DFT results

Formula & Symmetry & Functional & Remark & Formation energy per atom [eV per atom] & experiment \\
\hline
Zr2MnGeSi3 & Cmcm & GGA-PBE & - & -0.58 & - \\
C49 HfSi2 & Cmcm & vdW-DF & - & -0.40 & - \\
InAl2PAs2 & Cm & PBE+D3 & - & -0.45 & - \\
ordered CrW0.5Mo0.5N2 & P3m1 & GGA-PBE & doubtful: it includes the strain energy of another functional's geometry & -0.45 & - \\
PtSb & Fm-3m & GGA-PBEsol & - & -0.28 & PtSb (P63/mmc): formation enthalpy -105 kJ/mol (298.15 K, direct synthesis calorimetry) \\
Ru3IrO8 & Cmmm & GGA-PBE & - & -1.00 & - \\
ordered Hg0.5Zn0.5Te & C2/m & r2SCAN+D3(BJ) & doubtful: it includes the strain energy of another functional's geometry & -0.21 & - \\
Sr2NbZrO6 & P4/mmm & AM05 & doubtful: it includes the strain energy of another functional's geometry & -3.00 & - \\